| Compound | Symmetry | System | Theory | Remark | Result | experiment |
|---|---|---|---|---|---|---|
| Si5CGe4 | R3m | +2% uniaxial strain along [0001] | DFT-r2SCAN | - | lattice constant a 3.763 Å; lattice constant c 47.29 Å; density 3.805 g/cm³; mean distance to the nearest neighbour 2.253 Å; shortest distance from C to its first shell of neighbours 1.917 Å; longest distance from C to its first shell of neighbours 1.917 Å | - |
| pyrite-type NiS2 | Pa-3 | - | DFT-r2SCAN | - | lattice constant a 5.595 Å; density 4.657 g/cm³; mean distance to the nearest neighbour 2.157 Å | a = 5.677 Å (pyrite type, stoichiometric synthetic sample, X-ray powder diffraction), density = 4.45 g/cm³ (vaesite, calculated from X-ray cell) |
| IrNi5Cu2Al8 | Cmmm | +1% biaxial strain in the (001) plane | DFT-PBEsol | - | lattice constant a 5.886 Å; lattice constant b 8.295 Å; lattice constant c 8.140 Å; density 6.925 g/cm³; mean distance to the nearest neighbour 2.496 Å; shortest distance from Cu to its first shell of neighbours 2.511 Å | - |
| orthorhombic CrHoAs | Pnma | - | DFT-PBE | - | lattice constant a 6.952 Å; lattice constant b 3.988 Å; lattice constant c 8.150 Å | - |
| orthorhombic AlPS4 | I222 | - | r2SCAN+D3(BJ) | - | lattice constant a 5.612 Å; lattice constant b 5.633 Å; lattice constant c 9.177 Å; density 2.131 g/cm³; mean distance to the nearest neighbour 2.083 Å; shortest distance from S to its first shell of neighbours 2.050 Å | - |
| cubic Ga3InSb4 | P-43m | - | DFT-PBE | - | lattice constant a 6.313 Å; density 5.352 g/cm³; mean distance to the nearest neighbour 2.721 Å; shortest distance from In to its first shell of neighbours 2.819 Å; longest distance from In to its first shell of neighbours 2.819 Å | - |
| orthorhombic Ni2Nb2ScO9 | Cmc21 | - | PBE+U | - | lattice constant a 25.18 Å; lattice constant b 5.186 Å; lattice constant c 5.431 Å | - |
| hexagonal Al2GaN3 | P63mc | - | DFT-PBEsol | - | lattice constant a 3.136 Å; lattice constant c 15.18 Å; density 4.258 g/cm³; mean distance to the nearest neighbour 1.905 Å | - |
| In3GaSe4 | - | sheet, +2.4% uniaxial strain in its plane, at right angles to a shortest lattice vector | DFT-PBE | - | lattice constant a 3.978 Å; lattice constant b 7.111 Å; mean distance to the nearest neighbour 2.617 Å; height between the outermost atoms 5.313 Å; shortest distance from Se to its first shell of neighbours 2.531 Å; longest distance from Se to its first shell of neighbours 2.727 Å | - |
| cubic K2SiF6 | Fm-3m | - | DFT-PBEsol | - | lattice constant a 8.089 Å; density 2.765 g/cm³; mean distance to the nearest neighbour 1.965 Å; shortest distance from K to its first shell of neighbours 2.877 Å; longest distance from K to its first shell of neighbours 2.877 Å | a = 8.19 Å (J1_1 (K2PtCl6 type), diffraction), density = 2.75 g/cm³ (hieratite) |
| trigonal GeSi3 | P3m1 | - | DFT-PBEsol | - | lattice constant a 3.863 Å; lattice constant c 6.383 Å; density 3.159 g/cm³; mean distance to the nearest neighbour 2.367 Å | - |
| orthorhombic AuLa | Cmcm | ε_biax = -1% in the (001) plane | DFT-r2SCAN | - | lattice constant a 3.947 Å; lattice constant b 11.43 Å; lattice constant c 4.877 Å; density 10.14 g/cm³; mean distance to the nearest neighbour 3.163 Å; shortest distance from La to its first shell of neighbours 3.172 Å | AuLa (Cmcm): a = 3.95, b = 11.2, c = 4.78 Å (on the paper's own axes) |
| monoclinic Co2TiAs12 | C2/c | - | DFT-PBE | - | lattice constant a 17.79 Å; lattice constant b 6.124 Å; lattice constant c 11.42 Å; β of the conventional cell 116.8 ° | - |
| orthorhombic NiFe5 | Cmmm | ε_biax = +0.75% in the (001) plane | DFT-PBE | - | lattice constant a 4.073 Å; lattice constant b 8.710 Å; lattice constant c 4.023 Å; density 7.863 g/cm³; mean distance to the nearest neighbour 2.479 Å; shortest distance from Ni to its first shell of neighbours 2.484 Å | - |
| tetragonal GeSi5N8 | I-4 | - | DFT-r2SCAN | - | lattice constant a 6.489 Å; lattice constant c 6.532 Å; density 3.925 g/cm³; mean distance to the nearest neighbour 1.745 Å; shortest distance from Si to its first shell of neighbours 1.728 Å; longest distance from Si to its first shell of neighbours 1.759 Å | - |
| Tm4LaFe10Si10 | I4/mmm | - | DFT-PBE | - | lattice constant a 3.958 Å; lattice constant c 47.82 Å | - |
| tetragonal NdSb | I4/mmm | - | DFT-PBEsol | - | lattice constant a 4.466 Å; lattice constant c 6.304 Å; density 7.025 g/cm³; mean distance to the nearest neighbour 3.152 Å; shortest distance from Sb to its first shell of neighbours 3.152 Å; longest distance from Sb to its first shell of neighbours 3.158 Å | - |
| rhombohedral GaCuS2 | R-3m | ε_biax = -3% in the (0001) plane | DFT-r2SCAN | - | lattice constant a 3.421 Å; lattice constant c 17.80 Å; density 5.449 g/cm³; mean distance to the nearest neighbour 2.462 Å; shortest distance from Ga to its first shell of neighbours 2.454 Å; longest distance from Ga to its first shell of neighbours 2.454 Å | unstrained GaCuS2 (gallite, I-42d): density = 4.36 g/cm³ |
| hexagonal In2Cu2AgNi | P-6m2 | - | DFT-PBE | - | lattice constant a 4.532 Å; lattice constant c 5.491 Å; density 8.899 g/cm³; mean distance to the nearest neighbour 2.612 Å; shortest distance from Cu to its first shell of neighbours 2.602 Å; longest distance from Cu to its first shell of neighbours 2.988 Å | - |
| tetragonal Pt6FeMn | P4/mmm | - | DFT-PBEsol | - | lattice constant a 3.864 Å; lattice constant c 7.735 Å; density 18.42 g/cm³; mean distance to the nearest neighbour 2.722 Å; shortest distance from Pt to its first shell of neighbours 2.719 Å; longest distance from Pt to its first shell of neighbours 2.749 Å | - |
| GaAlO3 | P21 | - | DFT-PBEsol | - | lattice constant a 5.614 Å; lattice constant b 5.009 Å; lattice constant c 5.672 Å; density 3.462 g/cm³; mean distance to the nearest neighbour 1.747 Å; β of the conventional cell 119.5 ° | - |
| rhombohedral Mo3Zr3Si2 | R32 | ε_biax = -1% in the (0001) plane | DFT-PBEsol | - | lattice constant a 7.172 Å; lattice constant c 8.855 Å; density 7.801 g/cm³; mean distance to the nearest neighbour 2.604 Å; shortest distance from Mo to its first shell of neighbours 2.543 Å; longest distance from Mo to its first shell of neighbours 3.148 Å | - |
| BiSbSeTe2 | - | 2D slab | DFT-PBE | - | lattice constant a 4.277 Å; mean distance to the nearest neighbour 3.033 Å; height between the outermost atoms 7.190 Å | - |
| monoclinic Nb3TaP4 | C2 | - | DFT-PBEsol | - | lattice constant a 4.692 Å; lattice constant b 11.28 Å; lattice constant c 4.692 Å; density 7.807 g/cm³; mean distance to the nearest neighbour 2.514 Å; β of the conventional cell 90.09 ° | - |
| hexagonal SnSSe | P63mc | - | PBE+D3(BJ) | - | lattice constant a 3.749 Å; lattice constant c 11.92 Å; density 5.259 g/cm³; mean distance to the nearest neighbour 2.643 Å | - |
| Ge3N4 | P31c | -2.4% biaxial strain in the (0001) plane | DFT-PBE | - | lattice constant a 8.098 Å; lattice constant c 6.096 Å; density 5.256 g/cm³; mean distance to the nearest neighbour 1.832 Å; shortest distance from N to its first shell of neighbours 1.821 Å; longest distance from N to its first shell of neighbours 1.856 Å | unstrained Ge3N4 (P31c): a = 8.202, c = 5.941 Å (powder); unstrained Ge3N4 (α, P31c): density = 5.25 g/cm³ |
| monoclinic Ag5Au3 | Pm | - | DFT-PBEsol | - | lattice constant a 6.855 Å; lattice constant b 2.852 Å; lattice constant c 6.873 Å; density 13.99 g/cm³; mean distance to the nearest neighbour 2.852 Å; β of the conventional cell 93.07 ° | - |
| orthorhombic SnPb7S4Se4 | Cmmm | ε_biax = -1.5% in the (100) plane | DFT-PBEsol | - | lattice constant a 8.551 Å; lattice constant b 16.64 Å; lattice constant c 5.920 Å; density 7.939 g/cm³; mean distance to the nearest neighbour 2.949 Å; shortest distance from Pb to its first shell of neighbours 2.960 Å | - |
| trigonal SnTiS4 | P3m1 | - | PBE+D3(BJ) | - | lattice constant a 3.529 Å; lattice constant c 11.48 Å; density 3.953 g/cm³; mean distance to the nearest neighbour 2.497 Å | - |
| rhombohedral Y4LaN5 | R-3m | - | DFT-PBE | - | lattice constant a 3.520 Å; lattice constant c 43.32 Å; density 6.051 g/cm³; mean distance to the nearest neighbour 2.482 Å | - |
| tetragonal Ge2SiC | P-4m2 | - | DFT-PBEsol | - | lattice constant a 3.565 Å; lattice constant c 5.162 Å; density 4.691 g/cm³; mean distance to the nearest neighbour 2.146 Å; shortest distance from Si to its first shell of neighbours 2.329 Å; longest distance from Si to its first shell of neighbours 2.329 Å | - |
| monoclinic Ge4SSeTe2 | Pm | under an applied pressure of 4.5 GPa | rev-vdW-DF2 | doubtful | lattice constant a 4.237 Å; lattice constant b 3.919 Å; longest distance from Te to its first shell of neighbours 2.801 Å | - |